First-principles data

[GGA-PBEsol] Mn₂Au₃Ni₃ in P4̄m2: largest atomic spin magnetic moment = 3.838 μ_B
[DFT-LDA] rock-salt GeS, at 5 GPa: V/N = 17.4 A^3/atom [measured: GeS (Pnma) at ambient pressure: volume 20.48 Å³/atom (diffraction)]